DFT results

SnTaSe2 (P6_3/mmc, hexagonal), (11-20) face, 6.8 Å thick film by DFT-HSE06 => average DOS within approximately ±0.2 eV of the Fermi level 0.192 states/eV per atom
Ir4Ta2ScYSbP3 (Pm, monoclinic) by DFT-HSE06 => average volume per atom 18 Å3/atom
iron digermanide (FeGe2) (I4/mcm, tetragonal), Sc incorporated on the Ge sublattice (ScGe), 1/16 substitution by r2SCAN+rVV10 => average DOS within approximately ±0.4 eV of the Fermi level 0.422 states/eV per atom, spin polarization near EF -10.09 %, M_tot per cell 12.89 μB, maximum site-projected spin moment 2.093 μB
Hg2Ag4SiGeS8 (Pm, monoclinic) by MACE-MPA-0 (machine-learned potential) => G_VRH 14.36 GPa, Hill Young's modulus EH 39.35 GPa, frequency of the highest optical mode at Γ in the computed cell 455.9 cm⁻¹, mixing energy relative to Ag2HgSiS4 and Ag2HgGeS4 in the Pmn21 structure 0.618 meV per atom, Poisson's ratio (Voigt–Reuss–Hill average) 0.370, polycrystalline longitudinal elastic wave velocity vl 3.642 km s⁻¹
AlAg6 (I4/mmm, tetragonal), (101) face, 8.7 Å thick film by r2SCAN+SOC => vacuum work function 4.2 eV
La2PbSnO6 (R3) by vdW-DF-C09 => calculated largest energy gap near the Fermi level 2.721 eV, calculated E_LUMO − E_HOMO 2.721 eV
Sc4CP2 (Pbam), (010) surface, 15.5 Å film by DFT-HSE06 => vacuum work function 2.7 eV
HfSnSe4 (P21/m), sheet, 1 layer by HSE06+D3 => cleavage energy 0.2 J m⁻²
Cu5Na8O10 (Cm, monoclinic) by DFT-r2SCAN => cell parameter a 8.225 Å, cell parameter along the b axis 13.90 Å, c 5.648 Å [experimental value: a = 8.235, b = 13.929, c = 5.713 Å (monoclinic, commensurate charge-ordered chains, 300 K, neutron powder diffraction, on the paper's own axes)]
PoBiBr (P3m1, trigonal), 2D sheet, 1-layer-thick film by r2SCAN+D3(BJ) (remark: doubtful) => electron affinity (EA) 3.8 eV
BiSeBr (P63mc), sheet, 1 layer by PBEsol+D3 (remark: doubtful) => electron affinity (EA) 5.0 eV
AgCu2LiO4 (Pmm2, orthorhombic) by DFT-HSE06 (remark: doubtful: a missing or small moment may come from starting with too little spin, or none) => average DOS within approximately ±0.4 eV of the Fermi level 0.270 states/eV per atom
Sn2MnY6 (P-62m, hexagonal) by MACE-MPA-0 (machine-learned potential) => lowest optical phonon frequency at Γ (imaginary shown as negative) 49.94 cm⁻¹
SnGaCa (P6_3/mmc, hexagonal), neutral vacancy on the Ga sublattice (VGa), 36-atom supercell, elemental reference states by DFT-PBEsol => defect formation enthalpy ΔHf 0.9 eV
Mg4GaSn (P4/mmm), (101) surface, 15.2 Å film by r2SCAN+D3(BJ)-ATM => vacuum work function 3.7 eV
1T-PtSe2 (P-3m1), Te substituting for Pt, 1 in 9 by SCAN+rVV10 => average DOS within approximately ±0.4 eV of the Fermi level 0.118 states/eV per atom